Calculated properties

At the optB88-vdW level, ordered HgS0.25Se0.25Te0.5 (I-42m, tetragonal) (-1.2% axial strain in the [110] direction) shows an average volume per atom of 32.4 A^3/atom. According to r²SCAN+SOC, Sr2CuIn3 (Cm) has an average volume per atom of 27.4 A^3/atom. According to HSE06, Ir2YB2 (Fddd, orthorhombic) has an average volume per atom of 14.4 A^3/atom. In the lab, it shows a volume of 14.40 Å³/atom (diffraction). At the MACE-MPA-0 (machine-learned potential) level, BaPtP2 (P2/m) shows an average volume per atom of 23.6 A^3/atom. According to rVV10, Mo3S3Se2Te (P3m1, trigonal) has an average volume per atom of 20.6 A^3/atom. According to HSE06+D3(BJ), LaIBr2 (Cmc21, orthorhombic) has an average volume per atom of 32.6 A^3/atom. According to PET-OMat-S (machine-learned potential), cubic perovskite BaMoO3 (Pm-3m) has an average volume per atom of 14.2 A^3/atom. According to r²SCAN, CsK4H5 (C2/m) (-1% biaxial strain in the (001) plane) has an average volume per atom of 24.2 A^3/atom. According to BLYP, gallium(III) antimonide has an average volume per atom of 32.5 A^3/atom. At the PBEsol level, TlK2Cl3 (Immm, orthorhombic) (biaxial ε∥ = +0.5%, (100) plane) shows an average volume per atom of 31.0 A^3/atom. According to HSE06, V5Pd (Cmmm) has an average volume per atom of 13.3 A^3/atom. At the r²SCAN level, CsSbO2 (C2/c, monoclinic) shows an average volume per atom of 24.1 A^3/atom. At the HSE06 level, hexagonal diamond Si (P63/mmc) (-1% biaxial strain in the (11-20) plane) shows an average volume per atom of 19.8 A^3/atom. Measurements on unstrained Si (Fd-3m) find a volume of 20.02 Å³/atom (300 K, diffraction). At the r²SCAN level, SnCdMgS3 (P3m1, trigonal) shows an average volume per atom of 20.9 A^3/atom. At the MACE-MPA-0 (machine-learned potential) level, γ′-trinickel aluminide (biaxial ε∥ = +0.8%, (001) plane) shows an average volume per atom of 11.3 A^3/atom. At the BEEF-vdW level, TaNb6Zn (Pm-3) shows an average volume per atom of 18.0 A^3/atom.